| Compound | Space group | System | Functional | Remark | Theoretical band gap [eV] | measured |
|---|---|---|---|---|---|---|
| Au5Sr | P6/mmm, no. 191 | +1.5% uniaxial strain along [0001], other dimensions held | PBE | - | 0.00 | - |
| ordered Mg0.125Zn0.875O | Pm, no. 6 | - | LDA | - | 1.06 | - |
| β-lithium gallate | - | -0.5% uniaxial strain along [010] | HSE06@PBE | - | 5.03 | unstrained LiGaO2 (Pna21): band gap 5.6 eV (powder, optical band gap) |
| Ba3Sn2 | P4_32_12, no. 96 | - | r²SCAN | doubtful: the k-points may have missed a band edge, or a crossing of bands | 0.68 | - |
| SrCaTiO4 | I4mm | - | PBE | - | 1.95 | - |
| BrCaCsI2 | Pmmm, no. 47 | -2% biaxial strain in the (001) plane | HSE06@PBE | - | 4.87 | - |
| C5GeSi4Sn2 | Pm, no. 6 | +1.2% uniaxial strain along [100] | vdW-DF-cx | - | 0.00 | - |
| CuIrNi2 | Pmmm, no. 47 | - | PBE | - | 0.00 | - |
| MnP-type iron monophosphide | Pnma, no. 62 | -0.5% biaxial strain in the (001) plane | PBE | - | 0.00 | - |
| C6Hf2Ta3W | Cm, no. 8 | +2% biaxial strain in the (001) plane, other dimensions held | PBE | - | 0.00 | - |
| Mn2SeTe | P-6m2 | +1% biaxial strain in the (11-20) plane | PBE | - | 0.00 | Mn2SeTe (alloy, P63mc): band gap 2.7 eV (film, UV-visible optical transmission) |
| NbSi6W2 | Fmmm, no. 69 | +1% uniaxial strain along [001] | PBE | - | 0.00 | - |
| silicon-II | - | - | SCC-DFTB (tight binding) | - | 0.00 | Si (Fd-3m): band gap 1.1 eV (bulk) |
| BiO6Pb2Sc | P4/mmm, no. 123 | - | PBE0 | - | 1.52 | - |
| Pb2ZrTiO6 | Pmm2 | +2% biaxial strain in the (010) plane, other dimensions held | PBE | - | 2.36 | - |
| Cl9In5 | R-3c, no. 167 | +2.4% biaxial strain in the (0001) plane | PBEsol | - | 2.63 | - |
| ordered Mg0.5Zn0.5Cl2 | P-4m2, no. 115 | - | HSE06@PBE | - | 5.64 | - |
| In2S3 | R-3c | +0.8% biaxial strain in the (0001) plane | PBE0 | - | 1.79 | unstrained In2S3 (I41/amd): band gap 2.1 eV |
| ErMg | Pm-3m, no. 221 | - | PBE | - | 0.00 | - |
| GeSc2Se2Te2 | I-4m2, no. 119 | +1.6% biaxial strain in the (001) plane | LDA | doubtful: the gap is so narrow that the bands may be crossed or inverted | 0.06 | - |
| MoS2Te2V | P-6m2, no. 187 | - | r2SCAN+rVV10 | - | 0.00 | - |
| FeLaO6PbTi | F-43m, no. 216 | - | SCAN | doubtful: the run may have ended in a false, metastable or unconverged electronic or spin state | 0.00 | - |
| ordered Ba0.5Sr0.5GeO3 | P4/mmm, no. 123 | - | PBE | - | 0.00 | - |
| AlH4Tl | I4/mcm, no. 140 | - | r2SCAN0 | - | 1.54 | - |